Computed values

Task: estimate the HISS result for TaCoSe5 in Cmcm (+1.5% uniaxial strain along [100]).
Answer: DOS within ~0.4 eV of EF 0.320 states/eV per atom

Q: What does HSE give for CdZn₇O₈ in P3m1 ((112̄0) plane strained biaxially by +2%)?
A: The mean atomic volume is 13 Å3/atom.

Task: estimate the r²SCAN result for U₂OsC₂ in I4/mmm ((001) plane strained biaxially by +2.4%) (remark: doubtful).
Answer: frequency of the lowest Γ-point optical mode (negative values denote imaginary frequencies) 86.22 1/cm

Q: What does HSE06+D3 give for C₈H₉NOS in P1̄ (at 4.5 GPa) (remark: doubtful)?
A: The me* is 2.54 m0.

Q: What does GAM give for TiCoCuZn in F4̄3m (remark: doubtful)?
A: The K0 is 113 GPa.

Q: What does HSE06+D3(BJ) give for C₇H₅Br₂NO₂ in P1̄ (at 2 GPa)?
A: The calculated band gap is 3.6 eV.

Q: What does rev-vdW-DF2 give for Sn₅Se₆ in R3̄m?
A: The DOS within ~0.4 eV of EF is 0.459 states/eV per atom.

Task: estimate the GGA-PBEsol result for Sr3PbCu2O6 in P-1 (P-1 order with 39% unlike pairs).
Answer: density 6.690 g/cc, average distance from each atom to its closest neighbor 2.121 angstrom, lattice constant a 6.805 angstrom, b 6.992 angstrom and lattice constant c 7.837 angstrom

Q: What does r2SCAN+rVV10 give for ReWCr₁₀ in P1̄ ((001) plane strained biaxially by +3%)?
A: The calculated band gap is 0.0 eV.

Q: What does r²SCAN give for Al₂Ga₂BP₅ in R3m (R3m atomic arrangement with 0% mixed pairs)?
A: The ΔE relative to the R3m ordered structure (43% unlike pairs) is 0.583 meV per atom.

As measured, PdCu3 (Pm-3m) has a volume of 12.56 Å³/atom (diffraction).
Q: What does r²SCAN give for Cu3Au-type PdCu₃?
A: The mean atomic volume is 12 Å3/atom.

Task: estimate the MS1 result for Zn₂Ga₂N₂SO in Pm.
Answer: E_form -0.6 eV/atom

Q: What does LDA give for Ag₂ClI in P3m1 (under uniaxial strain of +1.5% in the [112̄0] direction, other dimensions fixed) (remark: doubtful: this method may have relaxed the cell to another structure than the given one)?
A: The calculated smallest direct gap is 0.947 eV.

Q: What does HSE give for Ta₂Zn₃Al₃ in Pmmm?
A: The calculated band gap is 0.0 eV.

Task: estimate the r²SCAN result for Cu4I3Cl in P-43m (-0.5% biaxial strain in the (001) plane).
Answer: reciprocal of the direction-averaged inverse hole effective mass 0.596 m0, strain energy 0.495 meV per atom and average in-plane stress (tensile positive) -0.248 GPa

Q: What does rSCAN give for Hf2CoAl3 in P63/mmc?
A: The total magnetic moment per atom is 0.3 Bohr magnetons per atom.

Q: What does MACE-MPA-0 (machine-learned potential) give for Sc2Rh4GaAl in P4/mmm?
A: The GH is 77.96 GPa, the Hill-averaged Young's modulus is 203.4 GPa, the stiffness matrix element C11 is 284.5 GPa, the stiffness matrix element C12 is 104.0 GPa, the stiffness matrix element C13 is 131.6 GPa and the stiffness matrix element C33 is 255.6 GPa.

Task: estimate the GGA-PBEsol result for Ca₂MgAg₄In₃ in P4̄m2.
Answer: mean atomic volume 23 Å3/atom

Task: estimate the GGA-PBEsol result for Ir₃CuAl₄ in I4/mmm (I4/mmm atomic arrangement with 42% mixed pairs).
Answer: mean atomic volume 13 Å3/atom

Task: estimate the GGA-PBEsol result for NbMo₃CN₃ in P3m1.
Answer: E_form -0.6 eV/atom

Q: What does r²SCAN give for Sc2C in P-3m1 (-2.25% biaxial strain in the (0001) plane)?
A: The lattice constant a is 3.248 angstrom, the lattice constant c is 5.684 angstrom, the density is 3.259 g/cc, the average distance from each atom to its closest neighbor is 2.251 angstrom, the shortest center-to-vertex distance in the Sc coordination polyhedron is 2.251 angstrom and the first-shell Sc bond distance (max.) is 2.251 angstrom.

Task: estimate the HSE06+D3 result for C₁₆H₄Br₄N₄ in P1̄ ((100) plane strained biaxially by +3.6%).
Answer: lattice constant a 5.861 angstrom, b 6.301 angstrom, lattice constant c 11.77 angstrom, density 2.288 g/cc, average distance from each atom to its closest neighbor 1.339 angstrom and shortest center-to-vertex distance in the Br coordination polyhedron 1.873 angstrom

Task: estimate the GGA-PBEsol result for GdMnSi in P4/nmm ((100) plane strained biaxially by +1%).
Answer: DOS within ~0.2 eV of EF 0.649 states/eV per atom, DOS spin polarization near EF -1.26 %, largest local spin magnetic moment μ_spin 6.905 Bohr magnetons, strain energy 1.232 meV per atom and average in-plane stress (tensile positive) 1.192 GPa

Task: estimate the GGA-PBEsol result for Ti₃MoIr₂ in P3̄m1.
Answer: E_form -0.8 eV/atom